Task: estimate the PET-OMat-S (machine-learned potential) result for ZnSiS3 in R3c (+1% uniaxial strain along [0001]).
Answer: ΔE vs. the undeformed cell 0.614 meV per atom and uniaxial stress (+ tensile, − compressive) 1.100 GPa

Task: estimate the DFT (PBE) result for a sheet of Hf2PtS5Se.
Answer: lattice parameter a 3.647 Å, unit-cell edge length b 18.25 Å, mean nearest-neighbour distance 2.487 Å, vertical distance between the top and bottom atoms 3.215 Å, shortest Pt–neighbor distance in the first coordination shell 2.424 Å and longest Pt–neighbour distance in the first coordination sphere 2.555 Å

Q: What does PBE+D3(BJ) give for AgH4AsO4 in P2/m?
A: The conduction-band effective mass is 0.66 mₑ.

Task: estimate the SevenNet-l3i5 (machine-learned potential) result for Ti3TlN in Pm-3m.
Answer: formation energy -0.81 eV per atom

Q: What does PET-OMat-S (machine-learned potential) give for CoAl3 in P4/mmm (+2.4% uniaxial strain along [100])?
A: The lowest zone-centre optic mode frequency (negative when imaginary) is 41.34 cm⁻¹.

Q: What does PBE+D3(BJ) give for MoSSe in P-3m1?
A: The lattice parameter a is 3.219 Å, the unit-cell edge length c is 12.45 Å, the theoretical density is 6.150 g/cc and the mean nearest-neighbour distance is 2.445 Å.

Q: What does GW (G0W0@PBE) give for monoclinic NaN3?
A: The calculated bandgap energy is 7.56 eV.

Q: What does DFT (PBEsol) give for Li2AsBiO6 in R3?
A: The formation energy is -1.47 eV per atom.

Q: What does DFT (PBE) give for GeSi3 in Cm (+2% uniaxial strain along [001])?
A: The mh* (harmonic average over directions) is 0.256 mₑ, the ΔE vs. the undeformed cell is 3.322 meV per atom and the uniaxial stress (+ tensile, − compressive) is 2.293 GPa.

Q: What does DFT (PBEsol) give for MgGeN2 in P3m1?
A: The lowest zone-centre optic mode frequency (negative when imaginary) is 152.9 cm⁻¹.

Q: What does r2SCAN meta-GGA give for ordered Hf0.5Ti0.5O2 in Pmn2_1 (at 10 GPa) (remark: doubtful)?
A: The conduction-band effective mass is 1.51 mₑ.

Q: What does LAK give for a sheet of ZrTiSn2Se8?
A: The ionization potential (IP) is 6.18 eV.

Q: What does MACE-MPA-0 (machine-learned potential) give for InGa2Sb3 in C2221?
A: The bulk elastic modulus is 46 GPa.

Task: estimate the SCAN result for MoCaBa2O6 in Fm-3m (-3% biaxial strain in the (001) plane).
Answer: ΔE vs. the undeformed cell 26.41 meV per atom and average in-plane stress (σxx + σyy)/2 (tensile > 0) -9.732 GPa

Q: What does MACE-MPA-0 (machine-learned potential) give for Co6TaGe6 in P6/mmm (+2% uniaxial strain along [1-100])?
A: The ΔE vs. the undeformed cell is 3.487 meV per atom and the uniaxial stress (+ tensile, − compressive) is 4.256 GPa.

Q: What does PET-OMat-S (machine-learned potential) give for MnP-type NiSi in Pnma (+3% biaxial strain in the (001) plane)?
A: The volume is 12.4 Å³ per atom.
In experiments on unstrained NiSi (Pnma), the volume is 12.10 Å³/atom (diffraction).

Q: What does DFT (PBE) give for HgPbS2 in R-3m (remark: doubtful: the gap is so narrow that the bands may be crossed or inverted)?
A: The calculated lowest direct bandgap is 0.776 eV.

Task: estimate the PBE+U result for FeCuAsO4 in Pnma.
Answer: magnetic moment per atom 0.00 Bohr magnetons per atom

Task: estimate the SevenNet-0 (machine-learned potential) result for Al4Ni3Co in Im-3m (+1% biaxial strain in the (001) plane).
Answer: volume 12.0 Å³ per atom

Task: estimate the DFT (PBE) result for wurtzite AlP in P6_3mc (+1% uniaxial strain along [11-20]).
Answer: calculated lowest direct bandgap 2.256 eV
When unstrained AlP (F-43m) is measured, the smallest direct gap is 3.6 eV (298 K).

Q: What does MACE-MPA-0 (machine-learned potential) give for Co3PdGeSi3 in R3?
A: The lowest zone-centre optic mode frequency (negative when imaginary) is 111.9 cm⁻¹.

Task: estimate the PET-OMat-S (machine-learned potential) result for wurtzite InSb (+1.6% uniaxial strain along [1-100]).
Answer: lowest zone-centre optic mode frequency (negative when imaginary) 31.17 cm⁻¹

Q: What does DFT (PBE) give for Pb2ZrHfO6 in P4/mmm?
A: The theoretical density is 8.893 g/cc, the mean nearest-neighbour distance is 2.258 Å, the lattice parameter a is 4.176 Å, the unit-cell edge length c is 8.353 Å and the average Hf-site bond length (6 nearest neighbors) is 2.085 Å.

Task: estimate the vdW-DF-cx result for cubic PbHfO3 in Pm-3m (started as Pm-3m).
Answer: volume 14.1 Å³ per atom
As measured, PbHfO3 (Pbam) has a volume of 13.97 Å³/atom (diffraction).

Task: estimate the DFT (PBEsol) result for ordered MnSe0.5Te0.5 in Cm (+2% biaxial strain in the (010) plane).
Answer: max. atomic spin moment ms 4.049 Bohr magnetons, ΔE vs. the undeformed cell 3.338 meV per atom and average in-plane stress (σxx + σyy)/2 (tensile > 0) 1.120 GPa

Q: What does WC give for Ru5W4Ti in P4/mmm (+2.4% biaxial strain in the (001) plane)?
A: The N(E) within ~0.2 eV of EF is 0.908 states/eV per atom.

Task: estimate the DFT (PBEsol) result for Pd2Pt2Fe3Mn in Pmmm.
Answer: N(E) within ~0.2 eV of EF 1.132 states/eV per atom, spin polarisation near the Fermi level -39.25 % and max. atomic spin moment ms 3.122 Bohr magnetons

Q: What does PET-OMat-S (machine-learned potential) give for W2CrCN2 in Amm2?
A: The GH is 184.0 GPa, the Young's modulus (Voigt–Reuss–Hill average) is 471.6 GPa, the Poisson's ratio from the Hill-averaged bulk and shear moduli is 0.282, the longitudinal wave speed cL in a polycrystal is 6.791 km/s, the polycrystalline shear wave velocity is 3.744 km/s and the θD from elastic constants is 582.6 K.

Task: estimate the DFT (PBEsol) result for ordered Ba0.5Sr0.5TiO3 in Cm (+3% biaxial strain in the (001) plane).
Answer: lattice parameter a 5.748 Å, unit-cell edge length b 5.740 Å, unit-cell edge length c 7.703 Å, theoretical density 5.444 g/cc, mean nearest-neighbour distance 2.037 Å and shortest O–neighbor distance in the first coordination shell 1.857 Å

Q: What does Tersoff (force field) give for GeSi2 in P-3m1 (+2.4% uniaxial strain along [1-100], other dimensions held)?
A: The lowest zone-centre optic mode frequency (negative when imaginary) is 109.8 cm⁻¹.

Task: estimate the r2SCAN meta-GGA result for CoNiSi4 in R-3m (-1.6% uniaxial strain along [0001]).
Answer: calculated bandgap energy 0.00 eV

Task: estimate the PET-OMat-S (machine-learned potential) result for monoclinic HfO2 in P2_1/c.
Answer: volume 11.7 Å³ per atom
In experiments on it, the volume is 11.53 Å³/atom (diffraction).